formula; symmetry; system; observed; theory; remark; result
CuAg₄; P4/mmm, no. 123; -; -; DFT (r2SCAN); -; "a-axis lattice constant 2.890 Å; unit cell dimension c 19.31 Å"
WMo2CrN4; P-6m2; neutral W vacancy, 32-atom cell, from the pure elements; -; BEEF-vdW; doubtful: it includes the strain energy of another functional's geometry; formation energy 0.53 eV
silver(I) arsenate; R3c, no. 161; -; Ag3AsO4 (P-43n): band gap = 1.55 eV (powder, diffuse reflectance); HISS; -; "calculated largest eigenvalue gap in the neighborhood of the Fermi level 2.307 eV; calculated HOMO-LUMO energy gap ΔEHL 2.307 eV"
PtScMg; Pnma, no. 62; neutral missing platinum atom (V_Pt), simulation box of 24 atoms; -; DFT (PBEsol); -; density of states within about 0.4 eV of the Fermi energy 0.714 states/eV per atom